DFT results

At the the learned potential PET-MAD, at its own relaxed structure and not DFT's level, AuSi (space group Cmcm) shows a MLIP-relaxed volume of 19.22 Å³ per atom, a MLFF-predicted E_form after MLFF relaxation of 0.107 eV atom⁻¹ and a MLIP energy above competing phases (MLIP-relaxed structures) of 109 meV atom⁻¹.
According to the learned potential PET-MAD, at its own relaxed structure and not DFT's, Zn7W3O13 (space group P1) has a MLIP-relaxed volume of 12.57 Å³ per atom, a MLFF-predicted E_form after MLFF relaxation of -1.706 eV atom⁻¹ and a MLIP energy above competing phases (MLIP-relaxed structures) of 139 meV atom⁻¹.
According to the learned potential PET-MAD, at its own relaxed structure and not DFT's, Zr₂MoN₄ (space group P2₁/m) has a MLIP-relaxed volume of 12.50 Å³ per atom, a MLFF-predicted E_form after MLFF relaxation of -1.348 eV atom⁻¹ and a MLIP energy above competing phases (MLIP-relaxed structures) of 46 meV atom⁻¹.
At the the learned potential PET-MAD, at its own relaxed structure and not DFT's level, Sc₄C₅ (space group I4/mmm) shows a MLIP-relaxed volume of 12.41 Å³ per atom, a MLFF-predicted E_form after MLFF relaxation of -0.555 eV atom⁻¹ and a MLIP energy above competing phases (MLIP-relaxed structures) of 25 meV atom⁻¹.
According to the learned potential PET-OMATPES, at its own relaxed structure and not DFT's, BaFe₂N₄ (space group P6₃22) has a MLIP-relaxed volume of 14.80 Å³ per atom, a MLFF-predicted E_form after MLFF relaxation of -0.169 eV atom⁻¹ and a MLIP energy above competing phases (MLIP-relaxed structures) of 185 meV atom⁻¹.
At the the learned potential PET-MAD, at its own relaxed structure and not DFT's level, CuSnP (space group Pnma) shows a MLIP-relaxed volume of 19.80 Å³ per atom, a MLFF-predicted E_form after MLFF relaxation of -0.018 eV atom⁻¹ and a MLIP energy above competing phases (MLIP-relaxed structures) of 73 meV atom⁻¹.
At the the learned potential PET-MAD, at its own relaxed structure and not DFT's level, WC-type MoN (space group P6̄m2) shows a MLIP-relaxed volume of 10.10 Å³ per atom, a MLFF-predicted E_form after MLFF relaxation of -0.406 eV atom⁻¹ and a MLIP energy above competing phases (MLIP-relaxed structures) of 122 meV atom⁻¹. In experiments on MoN (P63mc), the volume is 10.01 Å³/atom (diffraction). In experiments on MoN (phase not stated), the formation enthalpy is -70 kJ/mol.
At the the learned potential PET-OMATPES, at its own relaxed structure and not DFT's level, Ni₃Te₄ (space group P3̄m1) shows a MLIP-relaxed volume of 23.32 Å³ per atom, a MLFF-predicted E_form after MLFF relaxation of -0.199 eV atom⁻¹ and a MLIP energy above competing phases (MLIP-relaxed structures) of 27 meV atom⁻¹.